W$_{3}$Ag (Cmmm, No. 65); SevenNet-0 (machine-learned potential); mean atomic volume: 16.1 Å³/atom
hexagonal graphite (carbon), biaxial ε$_{∥}$ = +0.5%, (0001) plane; GFN1-xTB (tight binding); mean atomic volume: 8.6 Å³/atom; vs experiment: unstrained C (P63/mmc): volume = 8.82 Å³/atom (diffraction)
Zr$_{2}$Ni (I4/mcm, No. 140); DFT (LDA); mean atomic volume: 17.2 Å³/atom; vs experiment: volume = 18.32 Å³/atom (diffraction)
Au$_{2}$SnIn (P3m1, No. 156); DFT (LDA); mean atomic volume: 22.5 Å³/atom
ordered InP$_{0.5}$Sb$_{0.5}$ (P$\bar{4}$m2, No. 115); revTPSS; mean atomic volume: 30.2 Å³/atom
ScGa$_{2}$AlN$_{4}$ (P$\bar{4}$m2, No. 115); DFT-PBEsol; mean atomic volume: 11.8 Å³/atom
zinc-blende indium monophosphide (F$\bar{4}$3m, No. 216), biaxial ε$_{∥}$ = +1%, (111) plane; Vashishta (force field); mean atomic volume: 25.6 Å³/atom; vs experiment: unstrained InP (F-43m): volume = 25.03 Å³/atom (diffraction)
bcc columbium, at p = 5 GPa; DFT-r2SCAN; mean atomic volume: 17.5 Å³/atom; vs experiment: Nb (Im-3m) at ambient pressure: volume = 18.56 Å³/atom (diffraction)
Ca2SO (P4/mmm); DFT-PBE; mean atomic volume: 19.2 Å³/atom
fcc gold; EAM (force field); mean atomic volume: 16.8 Å³/atom; vs experiment: volume = 16.88 Å³/atom (293 K, diffraction)
WMo$_{2}$ (I4/mmm, No. 139); DFT-r2SCAN; mean atomic volume: 15.7 Å³/atom
Ni3CdN (Pm-3m), +3% biaxial strain in the (001) plane; DFT-PBEsol; mean atomic volume: 11.3 Å³/atom; vs experiment: unstrained Ni3CdN (Pm-3m): volume = 11.40 Å³/atom (diffraction)
rock-salt hafnium(III) nitride (Fm$\bar{3}$m, No. 225), [001] axis strained uniaxially by +2%; SevenNet-l3i5 (machine-learned potential); mean atomic volume: 11.8 Å³/atom; vs experiment: unstrained HfN (Fm-3m): volume = 11.53 Å³/atom (diffraction)
Li$_{3}$Sb (trilithium antimonide) (Fm$\bar{3}$m, No. 225), [111] axis strained uniaxially by -1%; DFT-PBEsol; mean atomic volume: 17.1 Å³/atom; vs experiment: unstrained Li3Sb (Fm-3m): volume = 17.75 Å³/atom (diffraction)
BaSiF$_{6}$ (barium fluosilicate) (R$\bar{3}$m, No. 166); PET-OMAD-S (machine-learned potential); mean atomic volume: 13.0 Å³/atom; vs experiment: volume = 13.08 Å³/atom (diffraction)
Hf$_{2}$ZrCN$_{2}$ (P3m1, No. 156); PET-OMat-S (machine-learned potential); mean atomic volume: 12.2 Å³/atom
PdIn (Pm-3m); DFT-PBEsol; mean atomic volume: 17.1 Å³/atom
rock-salt PbTe (Fm-3m), at 3 GPa; GFN1-xTB (tight binding); mean atomic volume: 29.3 Å³/atom; vs experiment: PbTe (Fm-3m) at ambient pressure: volume = 33.90 Å³/atom (diffraction)
TaNbGe (P3m1, No. 156); DFT-r2SCAN; mean atomic volume: 18.2 Å³/atom
LaZn (Pm$\bar{3}$m, No. 221); DFT (LDA); mean atomic volume: 24.2 Å³/atom; vs experiment: volume = 26.37 Å³/atom (diffraction)
CsCl-type RhIn (Pm$\bar{3}$m, No. 221); rev-vdW-DF2; mean atomic volume: 16.6 Å³/atom; vs experiment: volume = 16.32 Å³/atom (diffraction)
GeSSe (P3m1, No. 156), [0001] axis strained uniaxially by -1.5%; r2SCAN+D3(BJ); mean atomic volume: 20.9 Å³/atom
hexagonal tungsten monocarbide (P$\bar{6}$m2, No. 187), at p = 5 GPa; DFT-r2SCAN; mean atomic volume: 10.3 Å³/atom; vs experiment: WC (P-6m2) at ambient pressure: volume = 10.38 Å³/atom (300 K, diffraction)
TaSi$_{3}$C$_{4}$ (P3m1, No. 156); DFT (LDA); mean atomic volume: 11.1 Å³/atom
KTaO$_{3}$ (potassium metatantalate) (Pm$\bar{3}$m, No. 221); PET-OMat-S (machine-learned potential); mean atomic volume: 13.1 Å³/atom; vs experiment: volume = 12.69 Å³/atom (298 K, diffraction)
TiWRuC (P63mc); DFT (LDA); mean atomic volume: 12.2 Å³/atom
Be (beryllium) (P6$_{3}$/mmc, No. 194), at p = 5 GPa; DFT-r2SCAN; mean atomic volume: 7.6 Å³/atom; vs experiment: Be (P63/mmc) at ambient pressure: volume = 8.11 Å³/atom (diffraction)
chalcopyrite NaPN$_{2}$, biaxial ε$_{∥}$ = +1.5%, (001) plane; PET-OMAD-S (machine-learned potential); mean atomic volume: 11.0 Å³/atom; vs experiment: unstrained NaPN2 (I-42d): volume = 10.78 Å³/atom (diffraction)
B2 YZn; DFT-r2SCAN; mean atomic volume: 22.7 Å³/atom; vs experiment: volume = 22.56 Å³/atom (diffraction)
wurtzite zinc monoxide (P6$_{3}$mc, No. 186), biaxial ε$_{∥}$ = +2%, (0001) plane; Tersoff (force field); mean atomic volume: 12.0 Å³/atom; vs experiment: unstrained ZnO (P63mc): volume = 11.90 Å³/atom (293 K, diffraction)
β-elemental tin; GFN1-xTB (tight binding); mean atomic volume: 22.2 Å³/atom; vs experiment: volume = 27.05 Å³/atom (diffraction)
cubic aluminium antimonide; DFT-PBE; mean atomic volume: 30.1 Å³/atom; vs experiment: volume = 28.86 Å³/atom (diffraction)